Computed values

monoclinic MoS₂Se₂W in #6; HSE06@PBE; calculated band gap 1.2 eV [lab value: MoS2Se2W (alloy, P63/mmc): optical gap = 1.74 eV (nanostructure, UV-Vis absorbance)]
trigonal MoS₃TeV in #156, +2.4% biaxial strain in the (0001) plane; DFT (LDA); calculated band gap 0.0 eV